Relaxed structures from a DFT study of interstitial Ta in Dy2O3 (Ia-3)

They can include metastable forms and reference structures, such as a clean host or a free molecule. Learned potentials proposed many of the starting structures, and made any amorphous part.

A periodic cell (Dy32O48Ta, charge -3, atomic moments summing to 1.2 μB), relaxed in r2SCAN with forces of up to 0.13 eV/Å left:
81
Lattice="0 0 -10.5989 0 10.5989 0 10.5989 0 0" pbc="T T T"
Dy 5.337 5.339 -10.552
Dy 10.571 5.295 -10.586
Dy 5.315 10.55 -10.566
O 6.767 3.894 -9.581
O 1.549 6.63 -9.56
O 3.797 1.383 -9.547
O 9.152 9.207 -9.41
O 9.539 1.525 -9.272
O 1.062 3.781 -9.218
O 9.205 6.432 -9.178
O 6.412 6.759 -9.19
O 4.175 9.114 -9.241
O 1.391 9.59 -9.156
O 6.63 1.112 -9.098
O 3.922 4.25 -9.097
Dy 5.28 2.674 -8.276
Dy 0.116 7.928 -8.26
Dy 2.959 0.023 -7.971
Dy 8.25 0.107 -7.96
Dy 7.647 5.19 -7.936
Dy 2.34 5.274 -7.926
Ta 7.952 7.946 -7.945
Dy 0.019 2.623 -7.621
Dy 5.18 7.968 -7.637
O 1.377 1.048 -6.8
O 9.267 4.186 -6.799
O 4.236 1.516 -6.679
O 3.907 6.305 -6.74
O 1.122 6.782 -6.657
O 9.488 9.139 -6.705
O 6.692 9.462 -6.721
O 6.359 3.772 -6.625
O 6.744 6.688 -6.486
O 1.502 3.915 -6.35
O 9.13 1.403 -6.316
O 3.749 9.265 -6.337
Dy 5.327 0.001 -5.313
Dy 2.655 2.322 -5.289
Dy 7.964 2.964 -5.262
Dy 10.583 5.345 -5.33
Dy 2.643 7.605 -5.26
Dy 10.562 10.56 -5.344
Dy 5.396 5.386 -5.23
Dy 7.872 8.193 -5.125
O 6.807 1.36 -4.259
O 1.484 9.239 -4.254
O 3.816 3.927 -4.226
O 9.211 6.676 -4.242
O 1.038 1.505 -3.945
O 9.562 3.832 -3.937
O 4.18 6.79 -3.902
O 6.23 9.219 -3.874
O 9.217 9.606 -3.871
O 3.924 1.052 -3.823
O 6.686 4.159 -3.763
O 1.375 6.338 -3.795
Dy 5.303 2.623 -2.977
Dy 10.551 8.009 -2.948
Dy 2.32 0.006 -2.657
Dy 8.263 5.356 -2.699
Dy 2.979 5.292 -2.641
Dy 7.635 10.54 -2.6
Dy 10.594 2.674 -2.321
Dy 5.346 7.887 -2.35
O 9.212 1.138 -1.535
O 1.375 4.245 -1.476
O 3.923 9.559 -1.503
O 6.336 1.465 -1.361
O 4.261 3.794 -1.352
O 6.68 6.29 -1.428
O 9.669 6.677 -1.425
O 1.119 9.106 -1.396
O 1.482 1.369 -1.071
O 6.686 9.221 -1.057
O 9.089 3.936 -1.04
O 3.815 6.657 -1.044
Dy 8.026 7.704 -0.177
Dy 10.5 10.509 -0.067
Dy 7.933 2.333 -0.036
Dy 2.643 2.976 -0.009
Dy 2.656 8.29 -0.039

A periodic cell (Dy32O48Ta, charge -3, atomic moments summing to 1.2 μB), relaxed in r2SCAN with forces of up to 0.21 eV/Å left:
81
Lattice="0 0 -10.5989 0 10.5989 0 10.5989 0 0" pbc="T T T"
Dy 5.295 5.267 -10.592
Dy 7.991 7.597 -10.578
Dy 5.287 10.598 -10.562
Dy 0.042 5.278 -10.537
O 6.871 3.939 -9.57
O 1.514 6.699 -9.58
O 9.159 9.216 -9.563
O 3.884 1.369 -9.474
O 9.511 1.476 -9.265
O 1.147 3.835 -9.184
O 3.938 4.144 -9.162
O 6.382 6.78 -9.221
O 4.28 9.033 -9.232
O 1.394 9.53 -9.229
O 6.732 0.974 -9.139
O 9.264 6.351 -9.067
Dy 5.442 2.638 -8.259
Dy 0.103 7.984 -8.234
Dy 8.303 10.545 -7.964
Ta 2.683 2.607 -7.928
Dy 7.674 5.307 -7.93
Dy 2.361 5.379 -7.927
Dy 2.913 10.401 -7.871
Dy 10.515 2.601 -7.641
Dy 5.351 7.955 -7.589
O 9.235 4.252 -6.75
O 3.978 6.391 -6.809
O 6.704 9.555 -6.784
O 1.427 1.155 -6.725
O 4.217 1.416 -6.692
O 6.447 3.794 -6.658
O 9.485 9.032 -6.688
O 1.016 6.681 -6.632
O 1.484 3.863 -6.465
O 9.097 1.297 -6.358
O 6.828 6.66 -6.351
O 3.964 9.166 -6.23
Dy 2.614 7.643 -5.353
Dy 0.112 10.496 -5.395
Dy 5.307 0.029 -5.316
Dy 7.995 2.958 -5.288
Dy 5.3 5.266 -5.342
Dy 7.973 8.255 -5.275
Dy 0.117 5.168 -5.235
Dy 2.602 2.388 -5.107
O 6.844 1.355 -4.234
O 3.955 3.917 -4.247
O 9.131 6.627 -4.225
O 1.523 9.174 -4.194
O 0.966 1.318 -3.904
O 9.499 3.765 -3.898
O 4.279 6.768 -3.943
O 6.373 9.088 -3.91
O 6.715 4.252 -3.812
O 1.401 6.395 -3.787
O 9.251 9.504 -3.819
O 3.967 1.034 -3.749
Dy 5.362 2.644 -2.994
Dy 0.014 7.925 -2.979
Dy 2.977 5.234 -2.72
Dy 2.319 10.556 -2.67
Dy 7.652 10.566 -2.651
Dy 8.313 5.281 -2.636
Dy 0.094 2.687 -2.381
Dy 5.313 7.911 -2.318
O 9.255 1.046 -1.523
O 6.694 6.326 -1.482
O 3.958 9.522 -1.499
O 6.367 1.459 -1.373
O 4.339 3.802 -1.414
O 1.38 4.317 -1.423
O 1.058 9.095 -1.384
O 9.574 6.775 -1.343
O 1.529 1.355 -1.127
O 3.824 6.636 -1.054
O 9.142 3.916 -1.037
O 6.821 9.203 -1.031
Dy 2.66 2.95 -0.103
Dy 0.063 0.045 -0.001
Dy 7.978 2.286 -0.044
Dy 2.665 8.265 -0.038

A periodic cell (Dy32O48Ta, charge +3, atomic moments summing to 1.7 μB), relaxed in r2SCAN with forces of up to 0.37 eV/Å left:
81
Lattice="0 0 -10.5989 0 10.5989 0 10.5989 0 0" pbc="T T T"
Dy 7.909 2.347 -10.584
Dy 5.283 5.315 -10.569
Dy 7.933 7.588 -10.559
Dy 2.639 8.286 -10.567
Dy 0.034 10.594 -10.562
Dy 2.687 3.031 -10.531
Dy 0.007 5.357 -10.53
Dy 5.245 10.596 -10.529
O 6.803 3.926 -9.575
O 9.079 9.269 -9.576
O 3.798 1.392 -9.522
O 1.492 6.697 -9.502
O 9.525 1.517 -9.237
O 1.043 3.825 -9.189
O 6.322 6.801 -9.205
O 4.219 9.104 -9.192
O 6.672 1.063 -9.086
O 3.923 4.277 -9.082
O 9.209 6.369 -9.085
O 1.338 9.602 -9.077
Dy 5.282 2.668 -8.291
Dy 10.579 7.929 -8.309
Dy 3.03 0.022 -7.955
Dy 8.272 0.003 -7.955
Dy 7.574 5.359 -7.971
Dy 2.315 5.321 -7.922
Dy 0.02 2.688 -7.601
Dy 5.288 7.962 -7.595
O 1.438 1.101 -6.845
O 9.2 4.283 -6.804
O 3.912 6.382 -6.777
O 6.663 9.582 -6.768
O 6.24 3.91 -6.735
O 9.495 9.047 -6.72
O 4.293 1.518 -6.625
O 1.01 6.819 -6.624
O 1.488 3.944 -6.312
O 6.784 6.701 -6.323
O 3.798 9.263 -6.285
O 9.207 1.37 -6.145
Dy 0.322 10.271 -5.612
Dy 7.812 3.183 -5.435
Dy 2.68 2.337 -5.297
Dy 0.008 5.32 -5.305
Dy 5.255 5.348 -5.291
Dy 2.676 7.576 -5.262
Dy 7.919 8.293 -5.296
Dy 5.286 10.576 -5.291
O 7.19 1.338 -4.18
O 3.813 3.925 -4.228
O 9.093 6.667 -4.209
O 1.559 9.174 -4.181
Ta 9.394 1.272 -4.01
O 0.864 1.436 -3.968
O 9.535 3.506 -3.958
O 4.241 6.795 -3.896
O 6.32 9.09 -3.875
O 3.947 1.078 -3.774
O 6.672 4.268 -3.839
O 1.347 6.317 -3.769
O 9.236 9.723 -3.846
Dy 0.009 7.933 -2.95
Dy 5.316 2.68 -2.943
Dy 3.013 5.317 -2.624
Dy 8.259 5.309 -2.606
Dy 2.32 10.588 -2.601
Dy 7.42 10.402 -2.458
Dy 5.234 7.904 -2.256
Dy 0.147 2.845 -2.122
O 9.244 1.073 -1.89
O 6.672 6.313 -1.489
O 3.897 9.564 -1.466
O 6.342 1.431 -1.351
O 4.294 3.791 -1.362
O 1.457 4.388 -1.368
O 9.538 6.805 -1.355
O 1.029 9.123 -1.343
O 1.494 1.42 -1.03
O 9.153 3.938 -1.019
O 3.795 6.676 -1.008
O 6.671 9.136 -0.902

A periodic cell (Dy64O96Ta, charge +3, atomic moments summing to 1.7 μB), relaxed in r2SCAN:
161
Lattice="-10.5989 -10.5989 0 -10.5989 0 -10.5989 0 -10.5989 -10.5989" pbc="T T T"
O -12.119 -11.958 -20.154
O -14.857 -14.406 -19.832
O -17.263 -16.942 -19.705
Dy -12.915 -10.612 -18.565
Dy -13.59 -15.898 -18.544
Dy -15.901 -13.256 -18.216
Dy -10.575 -7.923 -18.214
O -9.169 -9.517 -17.462
O -17.273 -14.841 -17.399
O -14.524 -11.636 -17.384
O -16.936 -19.684 -17.262
O -14.845 -17.385 -17.281
O -11.694 -12.166 -17.327
O -19.703 -17.271 -16.942
O -14.401 -14.518 -16.944
O -11.985 -9.243 -16.743
Dy -10.263 -10.954 -16.243
Dy -13.248 -18.216 -15.906
Dy -21.17 -15.896 -15.918
Dy -15.893 -15.905 -15.907
Dy -10.609 -15.899 -15.901
Dy -18.549 -13.593 -15.896
Dy -13.276 -12.914 -15.912
Dy -7.925 -8.281 -15.921
O -14.411 -19.834 -14.853
O -17.395 -17.279 -14.869
O -12.089 -14.472 -14.837
O -9.037 -12.029 -14.806
O -14.021 -9.271 -14.807
Ta -11.81 -9.338 -14.624
O -9.752 -9.177 -14.585
O -11.651 -7.092 -14.569
O -11.646 -17.39 -14.533
O -16.951 -14.408 -14.531
O -14.871 -12.117 -14.493
O -11.96 -11.476 -14.464
O -14.528 -16.948 -14.411
O -19.833 -14.885 -14.41
O -9.235 -14.862 -14.381
O -6.733 -9.54 -14.412
Dy -15.894 -18.553 -13.592
Dy -10.586 -13.272 -13.576
Dy -18.176 -15.89 -13.26
Dy -12.909 -15.908 -13.252
Dy -2.984 -10.606 -13.252
Dy -8.28 -10.621 -13.222
Dy -12.927 -5.297 -13.224
Dy -13.78 -10.807 -13.081
Dy -10.593 -18.553 -12.914
Dy -15.955 -13.313 -12.875
Dy -5.299 -13.248 -12.911
Dy -10.444 -7.759 -12.734
O -11.953 -9.541 -12.499
O -11.965 -20.153 -12.086
O -9.215 -16.955 -12.086
O -14.528 -14.877 -12.091
O -17.278 -11.651 -12.087
O -6.683 -11.644 -12.099
O -11.636 -14.401 -11.975
O -20.161 -12.095 -11.965
O -9.556 -12.089 -11.971
O -14.85 -9.178 -11.978
O -4.253 -9.111 -11.969
O -6.334 -6.799 -11.974
O -9.147 -6.214 -12.001
O -11.659 -3.813 -11.972
O -3.815 -11.98 -11.654
O -9.103 -9.19 -11.657
O -12.087 -17.272 -11.645
O -17.404 -14.53 -11.632
O -6.793 -14.535 -11.643
O -12.046 -6.678 -11.641
O -14.501 -12.068 -11.519
Dy -10.594 -21.189 -10.596
Dy -7.95 -18.21 -10.6
Dy -10.59 -15.907 -10.606
Dy -5.309 -15.888 -10.59
Dy -13.244 -13.636 -10.579
Dy -18.563 -12.91 -10.594
Dy -7.94 -12.921 -10.595
Dy -10.568 -10.629 -10.592
Dy -5.293 -10.607 -10.603
Dy -13.289 -8.268 -10.606
Dy -2.647 -8.293 -10.604
Dy -7.904 -7.582 -10.556
Dy -5.3 -5.311 -10.6
Dy -13.262 -2.983 -10.605
Dy -15.951 -10.611 -10.549
Dy -10.595 -5.25 -10.547
O -12.089 -11.962 -9.6
O -6.8 -9.234 -9.551
O -14.384 -6.68 -9.582
O -3.808 -6.678 -9.568
O -9.1 -14.522 -9.545
O -17.39 -9.216 -9.55
O -9.102 -3.921 -9.534
O -11.654 -9.091 -9.325
O -9.55 -17.396 -9.221
O -14.867 -14.408 -9.22
O -16.962 -12.105 -9.217
O -6.357 -12.1 -9.223
O -1.061 -9.111 -9.166
O -9.555 -6.791 -9.222
O -11.967 -14.851 -9.103
O -9.241 -11.618 -9.127
O -3.924 -9.568 -9.097
O -14.526 -9.54 -9.117
O -6.679 -6.34 -9.098
O -11.989 -4.25 -9.108
O -9.241 -1.038 -9.07
Dy -10.603 -13.252 -8.294
Dy -5.314 -7.959 -8.322
Dy -15.893 -7.939 -8.285
Dy -10.609 -2.683 -8.33
Dy -8.279 -15.893 -7.958
Dy -18.167 -10.596 -7.978
Dy -12.915 -10.602 -7.964
Dy -3.018 -5.262 -7.997
Dy -7.605 -10.597 -7.948
Dy -8.292 -5.3 -7.938
Dy -10.598 -7.951 -7.62
Dy -5.304 -2.647 -7.606
O -14.533 -11.64 -6.8
O -9.216 -9.549 -6.801
O -11.966 -6.343 -6.804
O -1.395 -6.335 -6.818
O -6.68 -4.247 -6.796
O -9.574 -14.42 -6.662
O -11.65 -12.097 -6.688
O -6.307 -9.113 -6.661
O -4.357 -6.725 -6.744
O -9.564 -3.77 -6.657
O -12.092 -9.232 -6.379
O -6.772 -11.957 -6.319
O -9.103 -6.669 -6.338
O -3.809 -3.927 -6.346
O -6.827 -1.365 -6.332
Dy -2.779 -7.422 -5.45
Dy -13.247 -12.918 -5.305
Dy -10.595 -10.603 -5.306
Dy -5.305 -10.626 -5.325
Dy -7.937 -8.286 -5.299
Dy -5.34 -5.264 -5.306
Dy -7.916 -3.037 -5.288
Dy -5.3 -0.008 -5.292
O -9.099 -11.981 -4.25
O -6.777 -6.682 -4.238
O -1.506 -4.005 -4.249
O -9.523 -9.109 -3.932
O -3.915 -6.346 -3.853
O -6.343 -3.818 -3.913
O -4.257 -1.505 -3.934
O -11.967 -11.67 -3.811
O -6.58 -9.549 -3.789
Dy -10.598 -13.257 -2.986
Dy -5.282 -7.927 -2.966
Dy -8.279 -10.603 -2.65
Dy -7.61 -5.312 -2.64
O -3.922 -4.279 -1.514
O -6.31 -6.82 -1.378
O -9.095 -9.234 -1.042

A periodic cell (Dy32O48Ta, charge -3), relaxed in HSE06 with forces of up to 0.14 eV/Å left:
81
Lattice="0 0 -10.5989 0 10.5989 0 10.5989 0 0" pbc="T T T"
Dy 5.279 0.001 -10.563
Dy 0.069 0.057 -10.592
Dy 5.293 5.267 -10.582
Dy 7.992 7.6 -10.577
Dy 0.036 5.273 -10.529
O 6.874 3.94 -9.566
O 1.519 6.692 -9.579
O 9.162 9.219 -9.567
O 3.869 1.372 -9.469
O 9.499 1.482 -9.265
O 1.147 3.824 -9.177
O 6.382 6.782 -9.222
O 4.279 9.032 -9.236
O 1.395 9.525 -9.228
O 6.723 0.975 -9.134
O 3.932 4.143 -9.147
O 9.267 6.356 -9.061
Dy 5.432 2.638 -8.253
Dy 0.107 7.983 -8.232
Dy 8.302 10.544 -7.968
Ta 2.681 2.608 -7.928
Dy 7.677 5.307 -7.929
Dy 2.368 5.376 -7.926
Dy 2.911 10.402 -7.871
Dy 10.519 2.598 -7.648
Dy 5.355 7.96 -7.592
O 9.243 4.25 -6.754
O 3.98 6.401 -6.817
O 6.702 9.562 -6.783
O 1.435 1.16 -6.736
O 4.205 1.429 -6.696
O 6.452 3.789 -6.659
O 9.481 9.025 -6.69
O 1.01 6.677 -6.628
O 1.494 3.854 -6.47
O 9.099 1.293 -6.357
O 6.83 6.658 -6.351
O 3.962 9.174 -6.229
Dy 5.294 5.261 -5.354
Dy 2.614 7.643 -5.357
Dy 0.117 10.488 -5.409
Dy 5.309 0.04 -5.317
Dy 7.997 2.955 -5.289
Dy 7.97 8.254 -5.274
Dy 0.123 5.157 -5.227
Dy 2.602 2.39 -5.107
O 6.85 1.354 -4.231
O 3.954 3.916 -4.243
O 9.132 6.622 -4.231
O 1.528 9.175 -4.196
O 4.277 6.769 -3.951
O 0.961 1.317 -3.911
O 9.497 3.759 -3.896
O 6.368 9.093 -3.915
O 6.712 4.257 -3.815
O 1.403 6.394 -3.784
O 9.256 9.509 -3.822
O 3.971 1.036 -3.746
Dy 5.366 2.645 -2.989
Dy 0.013 7.926 -2.978
Dy 2.978 5.23 -2.719
Dy 2.323 10.556 -2.671
Dy 8.311 5.281 -2.635
Dy 7.656 10.567 -2.649
Dy 0.101 2.689 -2.382
Dy 5.311 7.91 -2.323
O 9.261 1.051 -1.527
O 6.69 6.325 -1.48
O 3.959 9.521 -1.503
O 6.363 1.457 -1.37
O 4.339 3.797 -1.405
O 1.381 4.319 -1.419
O 1.053 9.097 -1.38
O 9.577 6.776 -1.339
O 1.536 1.355 -1.131
O 3.821 6.63 -1.058
O 9.142 3.916 -1.036
O 6.821 9.207 -1.03
Dy 2.662 2.943 -0.097
Dy 7.971 2.289 -0.046
Dy 2.665 8.26 -0.041

A periodic cell (Dy32O48Ta, charge -3), relaxed in DD-RSH-CAM with forces of up to 0.21 eV/Å left:
81
Lattice="0 0 -10.5989 0 10.5989 0 10.5989 0 0" pbc="T T T"
Dy 5.28 0.001 -10.563
Dy 0.077 0.062 -10.583
Dy 5.294 5.266 -10.582
Dy 7.993 7.601 -10.578
Dy 0.039 5.272 -10.532
O 6.87 3.94 -9.563
O 1.517 6.689 -9.576
O 9.164 9.219 -9.564
O 3.872 1.378 -9.466
O 9.489 1.481 -9.262
O 1.152 3.825 -9.175
O 3.93 4.139 -9.15
O 6.384 6.78 -9.22
O 4.276 9.036 -9.236
O 1.396 9.512 -9.227
O 6.72 0.977 -9.136
O 9.265 6.355 -9.067
Dy 5.432 2.639 -8.248
Dy 0.103 7.978 -8.231
Dy 8.299 10.545 -7.967
Ta 2.681 2.608 -7.927
Dy 7.679 5.306 -7.928
Dy 2.373 5.373 -7.925
Dy 2.908 10.407 -7.874
Dy 10.521 2.599 -7.652
Dy 5.354 7.962 -7.594
O 9.244 4.247 -6.752
O 3.977 6.412 -6.816
O 6.702 9.56 -6.78
O 1.437 1.166 -6.735
O 4.203 1.425 -6.701
O 6.462 3.788 -6.66
O 9.477 9.028 -6.691
O 1.017 6.675 -6.629
O 1.49 3.852 -6.476
O 9.103 1.295 -6.361
O 6.825 6.657 -6.354
O 3.962 9.176 -6.235
Dy 5.285 5.252 -5.362
Dy 2.616 7.646 -5.354
Dy 0.116 10.491 -5.406
Dy 5.308 0.038 -5.316
Dy 7.999 2.954 -5.288
Dy 7.969 8.252 -5.276
Dy 0.122 5.161 -5.229
Dy 2.606 2.394 -5.114
O 6.846 1.355 -4.23
O 3.953 3.915 -4.23
O 9.134 6.625 -4.228
O 1.525 9.175 -4.192
O 0.968 1.318 -3.913
O 9.495 3.764 -3.896
O 4.276 6.765 -3.95
O 6.37 9.095 -3.914
O 3.97 1.04 -3.752
O 6.712 4.253 -3.818
O 1.404 6.399 -3.785
O 9.254 9.506 -3.825
Dy 5.366 2.645 -2.986
Dy 0.014 7.928 -2.976
Dy 2.977 5.233 -2.714
Dy 2.325 10.556 -2.672
Dy 8.309 5.281 -2.637
Dy 7.658 10.567 -2.648
Dy 0.097 2.687 -2.384
Dy 5.311 7.91 -2.325
O 9.259 1.052 -1.52
O 6.692 6.327 -1.478
O 3.958 9.518 -1.5
O 6.365 1.454 -1.37
O 4.337 3.798 -1.403
O 1.382 4.313 -1.416
O 1.057 9.1 -1.38
O 9.575 6.772 -1.342
O 1.535 1.357 -1.14
O 3.826 6.632 -1.059
O 9.144 3.915 -1.039
O 6.818 9.205 -1.033
Dy 2.662 2.939 -0.096
Dy 7.969 2.29 -0.044
Dy 2.664 8.257 -0.041
